Ag3BiTe3 (space group R-3, rhombohedral) was studied in Meep, on r²SCAN with the gap of HSE06, where its wire-grid polarisation extinction ratio for 365 nm light equals 27.8 dB and its 365 nm transmittance as a wire-grid polarizer equals 70 %.

In the lab, CoO2 (Cm) shows a volume of 10.12 Å³/atom (diffraction). CdI2-type CoO2 was studied in r²SCAN+U+rVV10, where its cell volume per atom equals 9.8 Å³ per atom.

Within Boltzmann equation in r²SCAN+U+rVV10, Cl2FTi (space group Immm, orthorhombic) (remark: without scattering by spins) is found to have a lattice thermal conductivity along the least conductive direction at 300 K (BTE, r2SCAN+U) of 1.07 W/(m·K), a r2SCAN+U Boltzmann-transport phonon thermal conductivity anisotropy factor (highest/lowest direction) at T = 300 K of 11.30, an average lattice thermal conductivity at 300 K from the Boltzmann transport equation with r2SCAN+U of 7.98 W/(m·K) and a direction-averaged lattice thermal conductivity κ_L for 20 nm grains at 300 K from dispersion-corrected r2SCAN+U of 4.46 W/(m·K).

GeMg2Rh (space group P6_3/mmc, hexagonal) was studied in r²SCAN, where its bulk modulus B_0 equals 96 GPa.

Within r²SCAN, Hf6N8Sc (space group Fm-3m, cubic) is found to have a ħω_p (r²SCAN) of 5.49 eV, a line resistivity at 8 nm linewidth and 300 K (square cross-section, r2SCAN) of 26.5 micro-ohm cm, a ρ_ph(77 K) from Ziman's resistivity formula of 1.69 micro-ohm cm, a τ_Drude (300 K, r2SCAN) of 9.9 fs, a phonon-limited (1/ρ)(dρ/dT) at T = 300 K from r2SCAN of 0.449 % per K and a maximum-to-minimum directional resistivity ratio from the r²SCAN functional of 1.00.

Ba3Al2Sb4 (space group Pnma) was studied in HSEsol, where its ε_∞ equals 10.14, its lowest optical phonon frequency ω_opt(Γ) equals 33 cm-1 and its maximum phonon frequency ω_max at Γ (with NAC) equals 330 cm-1.

NdAlO3 (space group R-3c) was studied in HSE (remark: 4f levels left out), where its theoretical bandgap energy equals 5.73 eV.

Ag2KPS4 (space group I-42m, tetragonal) was studied in HSE, where its theoretical smallest valence-to-conduction band separation at the same k-point equals 2.65 eV.